DFT results

Cd1 S3 Se1 Zn3 (R3m), (0001) in-plane biaxial strain of +1% / HSE06@PBE / calculated band-gap energy: 2.45 eV
B1 In1 N2 (P3m1) / GW (G0W0@PBE) / calculated band-gap energy: 1.62 eV
In4 S1 Se1 Te2, freestanding sheet / DFT-PBE / calculated band-gap energy: 1.02 eV
Ge2 Mg1 O5 W1 (P3m1) / HSEsol / calculated band-gap energy: 0.00 eV
ordered Sc$_{0.5}$Al$_{0.5}$N (R3m), external pressure of 1.5 GPa / DFT-PBE / calculated band-gap energy: 3.01 eV
titanium orthosilicate (TiSiO$_{4}$) (Cmmm) / PBE0 / calculated band-gap energy: 3.47 eV
ordered Sn$_{1.5}$Ge$_{1.5}$As$_{4}$ (R3) / DFT (LDA) / calculated band-gap energy: 0.00 eV
lanthanum yttrium oxide (LaYO$_{3}$) (P3m1) / hybrid DFT (HSE06) / calculated band-gap energy: 5.43 eV
Ba1 O6 Sr1 Zr2 (Fm$\bar{3}$m), constrained to the BaCaZr$_{2}$O$_{6}$ lattice / DFT-PBEsol / calculated band-gap energy: 3.26 eV
cadmium tin phosphide (CdSnP$_{2}$) (R3m), -1.6% [1$\bar{1}$00] uniaxial strain / PBE+D3(BJ) / calculated band-gap energy: 0.00 eV [expt.: unstrained CdSnP2 (I-42d): band gap = 1.14 eV]
Hf1 Pt1 S4 (C2/m) / DFT (r2SCAN) / calculated band-gap energy: 0.79 eV
Al1 As1 B2 P2 (Imm2), -3% [010] uniaxial strain / HSE06@PBE (remark: doubtful: the step to a band edge, which was taken from another method's bands, may not hold here) / calculated band-gap energy: 1.00 eV
Co1 Cu1 (Pm$\bar{3}$m) / SCAN / calculated band-gap energy: 0.00 eV
Hf1 Pd2 Se2 Te4 (P3m1) / hybrid DFT (HSE06) / calculated band-gap energy: 0.00 eV
Ba2 Hf1 O6 Ru1 (P4/mmm), (001) in-plane biaxial strain of +1.6% / HSE03 (remark: not the ground state) / calculated band-gap energy: 0.00 eV
Mg3 P4 Sb2 (P$\bar{4}$3m), (001) in-plane biaxial strain of +1.2% / DFT-PBEsol / calculated band-gap energy: 0.00 eV
Mg2ZnO3 (P-3m1), -1.5% uniaxial strain along [0001], other dimensions held / hybrid DFT (HSE06) / calculated band-gap energy: 5.10 eV
Mo1 O4 Ta1 (P$\bar{4}$2$_{1}$m) / r²SCAN+rVV10 / calculated band-gap energy: 0.00 eV
yttrium iodide (YI$_{3}$), freestanding sheet, constrained to the BiI$_{3}$ lattice / WC / calculated band-gap energy: 3.19 eV
S1 Se1 W1 (P$\bar{6}$m2) / optB88-vdW / calculated band-gap energy: 0.82 eV [expt.: S1 Se1 W1 (P3m1): optical gap = 1.89 eV (film, 1 layer, 4 K, reflectance contrast and photoluminescence)]
L11 CuNi / rVV10 / calculated band-gap energy: 0.00 eV
Bi1 Li2 Nb1 O6 (R$\bar{3}$) / DFT-PBE / calculated band-gap energy: 1.54 eV
Ga1 O8 Sc3 Zn2 (Cm) / DFT-PBEsol / calculated band-gap energy: 2.55 eV
Hf2 O8 Ti1 Zr1 (R3m), external pressure of 8 GPa / hybrid DFT (HSE06) / calculated band-gap energy: 3.62 eV
InGa5Se4S2 (Cm) / PBE+D3 / calculated band-gap energy: 0.91 eV
rock-salt calcium telluride (Fm$\bar{3}$m) / HSE06@PBE / calculated band-gap energy: 2.49 eV [expt.: optical gap = 4.1 eV]
ordered GaSe$_{0.5}$S$_{0.5}$ (P3m1), +1% [1$\bar{1}$00] uniaxial strain / HSE06@PBE / calculated band-gap energy: 1.78 eV
Hf1 Pt1 Se4 (P2/m), (100) in-plane biaxial strain of -3.6% / hybrid DFT (HSE06) (remark: doubtful: the run may have ended in a false, metastable or unconverged electronic or spin state) / calculated band-gap energy: 0.00 eV
Li2TaNbO6 (R3) / hybrid DFT (HSE06) / calculated band-gap energy: 4.98 eV
Li1 Mg2 (P$\bar{3}$m1), +1.5% [11$\bar{2}$0] uniaxial strain / DFT (r2SCAN) / calculated band-gap energy: 0.00 eV
Ga2 In1 P3 (Imm2), external pressure of 8 GPa / PBE0@PBE / calculated band-gap energy: 2.63 eV
HfSi5N8 (Pm) / PBE0@PBE / calculated band-gap energy: 4.96 eV